Calculated properties

compound & space group & system & method & remark & workfunction [eV] & expt. \\
\hline
η2-AlCu(100) surface & - & 11.0 Å thick & WC & - & 3.9 & - \\
ZrNb2 & Fmmm & (010) surface, 9.9 Å film & revPBE & - & 3.7 & - \\
MnO & - & (001) film, about 11 Å thick, with Cu for the outermost Mn & DFT-PBE & - & 4.5 & - \\
CoCu(11-20) surface & R-3m & 7.4 Å thick & DFT-PBE & - & 3.8 & - \\
NbSe₂Te₆W₃ & Pm & atomically thin sheet, 1-layer slab & PBE+D3(BJ) & doubtful & 4.4 & - \\
perovskite calcium ruthenium trioxide(100) surface & - & 5.5 Å thick & DFT-r2SCAN & - & 4.7 & - \\
cobalt mononitride(110) surface & F-43m & 7.5 Å thick & vdW-DF-cx & - & 5.2 & - \\
PdPtSi(100) surface & C2/m & 13.1 Å thick & optB88-vdW & - & 4.8 & - \\
graphite (C) & P63/mmc & sheet, 2 layers & rVV10 & - & 4.3 & C (graphene, P63/mmc): work function 4.6 eV (monolayer) \\
ordered Ba₀.₈Sr₀.₂ & - & (100) surface slab, ~11 Å slab cut parallel to {210} of the cubic parent structure, with La occupying the outermost Ba sites & revPBE & - & 1.2 & - \\
Fe₂Ni(10-10) surface & P-3m1 & 10.1 Å thick & PW91 & - & 3.9 & - \\
β-molybdenum disilicide(0001) surface & - & 6.6 Å thick & DFT-PBE & - & 4.2 & MoSi2 (I4/mmm): work function 4.73 eV \\
Co2HfSi2 & I4/mmm & (100) surface, 5.5 Å film & DFT-PBEsol & - & 4.6 & - \\
VNbN2 & P-6m2 & (11-20) surface, 4.3 Å film & DFT-PBEsol & - & 3.8 & - \\
hafnium ditelluride & P-3m1 & atomically thin sheet, 2 ML & DFT-r2SCAN & - & 4.9 & - \\
ordered W₀.₅Mo₀.₅Si₂ & - & (100) surface slab, ~8 Å thick ({001} of the parent tetragonal lattice), outermost Si replaced by As & DFT-r2SCAN & - & 4.9 & - \\
ordered Zr₀.₅Hf₀.₅Si(010) surface & P2₁/m & 3.8 Å thick & DFT-PBEsol & - & 4.0 & - \\
full-Heusler AlCo₂Fe(110) surface & - & 6.0 Å thick & DFT-PBE & - & 4.8 & - \\
AlIn₃N₆Sc₂ & - & (010) surface slab, approximately 10 Å thick, indexed in the ordered unit cell, with P on the outermost N sites & DFT (LDA) & - & 4.9 & - \\
LiO₂Ti(001) surface & I4₁/amd & 4.2 Å thick & DFT-PBEsol & doubtful & 2.3 & - \\
B₂NP(11-20) surface & R3m & 4.3 Å thick & DFT (LDA) & - & 5.7 & - \\
indium & - & (110) surface slab, thickness: approx. 10 Å & DFT-PBEsol & - & 3.8 & - \\
IrSi₂Ti(010) surface & Pmc2₁ & 9.3 Å thick & vdW-DF-cx & - & 4.6 & - \\
C₃Hf₂Zr(10-10) surface & P-3m1 & 11.3 Å thick & DFT-PBE & - & 3.8 & - \\